DFT results

PBE+D3(BJ) gives NbMoS4 (space group P-6m2) (+0.5% uniaxial strain along [11-20]) a unit cell dimension a of 3.224 Å, a unit-cell parameter c of 11.94 Å, a density of 4.882 g cm⁻³, an average nearest-neighbor distance of 2.430 Å, a shortest bond length from Mo to its first coordination sphere of 2.412 Å and a longest center-to-vertex distance in the Mo coordination polyhedron of 2.417 Å.
PBE+D3(BJ) gives InVP2I2 (space group Pm) a unit cell dimension a of 5.920 Å, a cell length b of 3.760 Å, a unit-cell parameter c of 6.701 Å, a density of 5.362 g cm⁻³, an average nearest-neighbor distance of 2.554 Å and an interaxial angle β in the conventional cell of 91.03 °.
PBEsol predicts that GeSi3O8 (space group Pmmm) (at 15 GPa) has a unit cell dimension a of 2.706 Å, a cell length b of 5.892 Å, a unit-cell parameter c of 5.915 Å, a density of 5.016 g cm⁻³, an average nearest-neighbor distance of 1.762 Å and a shortest bond length from Ge to its first coordination sphere of 1.817 Å.
PBEsol predicts that Cs2SnGeCl6 (space group P4/mmm) (at 8 GPa) has a unit cell dimension a of 5.050 Å, a unit-cell parameter c of 10.05 Å, a density of 4.338 g cm⁻³ and an average nearest-neighbor distance of 2.698 Å.
PBEsol gives Ag3Cu3SnSb (space group Pmm2) (+2% biaxial strain in the (001) plane) a unit cell dimension a of 4.548 Å, a cell length b of 5.909 Å, a unit-cell parameter c of 4.944 Å, a density of 9.433 g cm⁻³, an average nearest-neighbor distance of 2.764 Å and a shortest bond length from Ag to its first coordination sphere of 2.766 Å.
PBEsol gives PbHfO₃ (lead hafnium oxide) (space group I4/m) a unit cell dimension a of 12.98 Å, a unit-cell parameter c of 3.934 Å, a density of 8.687 g cm⁻³, an average nearest-neighbor distance of 2.013 Å, a shortest bond length from O to its first coordination sphere of 1.915 Å and a longest center-to-vertex distance in the O coordination polyhedron of 2.052 Å.
LDA predicts that MnRh₃B₂C₂ (space group P-6m2) (uniaxially strained by +1.2% along [0001]) has a unit cell dimension a of 3.150 Å, a unit-cell parameter c of 8.681 Å, a density of 9.111 g cm⁻³, an average nearest-neighbor distance of 1.965 Å, a shortest bond length from C to its first coordination sphere of 1.545 Å and a longest center-to-vertex distance in the C coordination polyhedron of 1.545 Å.
r2SCAN gives HfRhGe (space group P-62m) (-3% biaxial strain in the (0001) plane) a unit cell dimension a of 6.372 Å, a unit-cell parameter c of 4.038 Å, a density of 12.42 g cm⁻³, an average nearest-neighbor distance of 2.561 Å, a shortest bond length from Rh to its first coordination sphere of 2.448 Å and a longest center-to-vertex distance in the Rh coordination polyhedron of 3.129 Å. In the lab, unstrained HfRhGe (P-62m) shows a = 6.591, c = 3.882 Å (X-ray powder diffraction).
PBEsol gives VNbCN (space group P4/mmm) a unit cell dimension a of 3.007 Å, a unit-cell parameter c of 4.323 Å, a density of 7.219 g cm⁻³, an average nearest-neighbor distance of 2.126 Å, a shortest bond length from V to its first coordination sphere of 2.126 Å and a longest center-to-vertex distance in the V coordination polyhedron of 2.161 Å.
LDA gives PdNiGeSi (space group Pmc2₁) (uniaxially strained by +1.2% along [100]) a unit cell dimension a of 3.457 Å, a cell length b of 5.874 Å, a unit-cell parameter c of 5.360 Å, a density of 8.112 g cm⁻³, an average nearest-neighbor distance of 2.335 Å and a shortest bond length from Si to its first coordination sphere of 2.320 Å.
PBEsol gives HfZrO₄ (hafnium zirconate) (space group P2₁) (+2.4% equibiaxial strain in (001)) a unit cell dimension a of 5.155 Å, a cell length b of 5.177 Å, a unit-cell parameter c of 5.155 Å, a density of 8.056 g cm⁻³, an average nearest-neighbor distance of 2.089 Å and a shortest bond length from Hf to its first coordination sphere of 2.061 Å.
PBEsol gives Sc₂InGa₃N₆ (space group Pm) (+2% equibiaxial strain in (001)) a unit cell dimension a of 5.472 Å, a cell length b of 3.175 Å, a unit-cell parameter c of 7.524 Å, a density of 6.325 g cm⁻³, an average nearest-neighbor distance of 2.145 Å and a shortest bond length from Ga to its first coordination sphere of 2.069 Å.
PBEsol gives CrTi₄NbN₆ (space group P-3m1) (uniaxially strained by -0.5% along [0001]) a unit cell dimension a of 2.992 Å, a unit-cell parameter c of 14.44 Å, a density of 6.235 g cm⁻³, an average nearest-neighbor distance of 2.091 Å, a shortest bond length from Cr to its first coordination sphere of 2.047 Å and a longest center-to-vertex distance in the Cr coordination polyhedron of 2.047 Å.
PBEsol predicts that NaBi (space group P4/mmm) (at 1.5 GPa) has a unit cell dimension a of 3.362 Å, a unit-cell parameter c of 4.710 Å, a density of 7.237 g cm⁻³, an average nearest-neighbor distance of 3.346 Å, a shortest bond length from Na to its first coordination sphere of 3.346 Å and a longest center-to-vertex distance in the Na coordination polyhedron of 3.362 Å. Experimentally, NaBi (L1_0, P4/mmm) at ambient pressure has a = 3.46, c = 4.8 Å. Experimentally, NaBi (P4/mmm) at ambient pressure has a density of 6.65 g/cm³ (X-ray).
r2SCAN predicts that TiTaVSi₆ (space group P2) (+2% equibiaxial strain in (100)) has a unit cell dimension a of 4.665 Å, a cell length b of 6.607 Å, a unit-cell parameter c of 4.782 Å, a density of 5.848 g cm⁻³, an average nearest-neighbor distance of 2.556 Å and a shortest bond length from Si to its first coordination sphere of 2.528 Å.
r2SCAN predicts that Mg₄HfTiO₈ (space group P222₁) has a unit cell dimension a of 6.042 Å, a cell length b of 6.072 Å, a unit-cell parameter c of 8.500 Å, a density of 4.809 g cm⁻³ and an average nearest-neighbor distance of 1.975 Å.